DFT-LDA run on BaS2 (space group C2/c) finished: average electron effective mass = 0.36 m₀
optB88-vdW run on CdSnAs2 (space group R-3m) finished: volume per atom = 24.3 Å3/atom
GGA-PBE run on SnSi3 (010) surface (space group Fmm2), H-capped slab of thickness 4.8 Å finished: IP = 4.97 eV
PW91 run on TiGeSi (001) surface (space group C2/c), 6.5 Å thick film finished: near-Fermi-level density of states (DOS, window half-width ≈ 0.2 eV) = 0.990 states/eV per atom
GGA-PBE run on diamond cubic Si (space group Fd-3m) finished: bulk modulus B_0 = 89 GPa [experiment: bulk modulus 99.2 GPa]
r2SCAN meta-GGA run on Zr2RuC (space group P63/mmc), neutral Zr interstitial, 32-atom cell (remark: doubtful: the cell's symmetry or starting geometry may have kept it from a lower structure) finished: largest host-atom relaxation distance = 0.465 Å
PET-OMat-S (machine-learned potential) run on GeSi2 (space group P3m1), neutral germanium monovacancy (site 3 of 4), in the germanium-rich limit, using a cell of 48 atoms finished: E_f = 3.34 eV
GGA-PBEsol run on RhCuAl2 (space group C2/m), (010) surface, 7.1 Å film finished: E_vac − E_F = 4.25 eV
SevenNet-0 (machine-learned potential) run on fully lithiated graphite (LiC6), neutral interstitial nitrogen, in the lithium-rich limit, using a cell of 42 atoms finished: E_f = 5.03 eV
PBE+D3(BJ) run on YCl3 (space group C2/m) finished: a-axis lattice constant = 6.846 Å, b = 11.81 Å, ρ = 2.706 g/cm^3, mean nearest-neighbour distance = 2.641 Å, β (conventional cell) = 111.0 degrees, average layer-to-layer distance = 5.931 Å [experiment: a = 6.92, b = 11.94, c = 6.44 Å (diffraction, on the paper's own axes), density 2.67 g/cm³]
optB86b-vdW run on ThAu2Al2 (space group P4/nmm) finished: near-Fermi-level density of states (DOS, window half-width ≈ 0.4 eV) = 0.427 states/eV per atom
GGA-PBE run on Pd3PtAl3Ge (space group R3) (remark: doubtful: it includes the strain energy of another functional's geometry) finished: ΔE_f = -0.79 eV per atom
AM05 run on rock-salt ZrN (space group Fm-3m), neutral interstitial hydrogen, supercell of 32 atoms finished: near-Fermi-level density of states (DOS, window half-width ≈ 0.4 eV) = 0.302 states/eV per atom
HSE06@PBE run on In2AlAs3 (space group I-4m2), neutral aluminum-on-indium antisite defect, supercell of 30 atoms finished: theoretical largest energy gap near the Fermi level = 0.754 eV, theoretical E_LUMO − E_HOMO = 0.754 eV
PW91 run on willemite-II Si3N4, indium substituting for silicon, 1/12 substitution finished: total magnetic moment per cell = 0.959 Bohr magnetons, maximum local spin moment = 0.042 Bohr magnetons
GGA-PBE run on CdSe, (10-10) slab, thickness of about 15 Å, with substitution of the outermost Se by S finished: electron affinity χ = 4.64 eV